Relaxed structures from a DFT study of interstitial Ni in SnO2 (P42/mnm)

They can include metastable forms and reference structures, such as a clean host or a free molecule. Learned potentials proposed many of the starting structures, and made any amorphous part.

A periodic cell (NiO48Sn24, charge +4), relaxed in DD-RSH-CAM with forces of up to 0.11 eV/Å left:
73
Lattice="9.5187 0 0 0 9.5187 0 0 0 9.6027" pbc="T T T"
Sn 9.219 0.078 -0.001
O 1.389 1.524 0
O 6.308 1.495 0.001
O 3.3 3.332 0.001
O 8.093 3.291 0
Sn 4.802 4.773 0
Sn 9.501 4.785 0
O 1.484 6.226 0
O 6.209 6.267 0
O 3.394 8.034 0
O 7.995 8.063 0
Sn 5.084 9.48 0
O 3.599 0.773 1.315
O 1.186 8.785 1.314
Sn 2.382 2.543 1.637
Sn 7.143 2.469 1.63
O 0.917 3.896 1.605
O 5.694 3.88 1.602
O 3.866 5.663 1.605
O 8.608 5.679 1.602
Sn 2.402 7.016 1.636
Sn 7.159 7.09 1.63
O 8.578 0.941 1.652
O 5.724 8.617 1.652
Sn 0.007 0.097 3.243
O 1.486 1.498 3.171
O 6.129 1.485 3.157
O 3.37 3.283 3.209
O 8.053 3.295 3.229
Sn 4.799 4.798 3.223
Sn 9.503 4.761 3.223
O 1.413 6.276 3.209
O 6.249 6.264 3.228
O 3.298 8.06 3.171
O 8.174 8.073 3.157
Sn 4.776 9.462 3.243
O 3.827 0.873 4.802
O 8.556 0.953 4.804
Sn 2.407 2.391 4.801
Sn 7.072 2.381 4.802
O 0.956 3.859 4.801
O 5.688 3.867 4.801
O 3.828 5.699 4.801
O 8.614 5.691 4.802
Sn 2.377 7.167 4.801
Sn 7.231 7.177 4.802
O 5.747 8.606 4.803
O 0.957 8.685 4.801
Sn 0.01 0.095 6.363
O 1.486 1.498 6.431
O 6.128 1.486 6.447
O 3.371 3.283 6.394
O 8.053 3.295 6.375
Sn 4.799 4.798 6.38
Sn 9.504 4.76 6.38
O 1.414 6.275 6.394
O 6.249 6.263 6.375
O 3.298 8.061 6.431
O 8.174 8.073 6.447
Sn 4.775 9.463 6.363
O 8.578 0.942 7.951
Sn 2.384 2.542 7.966
Sn 7.143 2.468 7.974
O 0.918 3.895 7.998
O 5.694 3.88 8.002
O 3.866 5.662 7.998
O 8.609 5.678 8.001
Sn 2.401 7.016 7.966
Sn 7.159 7.09 7.973
O 5.726 8.617 7.951
O 3.599 0.773 8.287
O 1.183 8.785 8.286
Ni 2.392 0.02 9.602
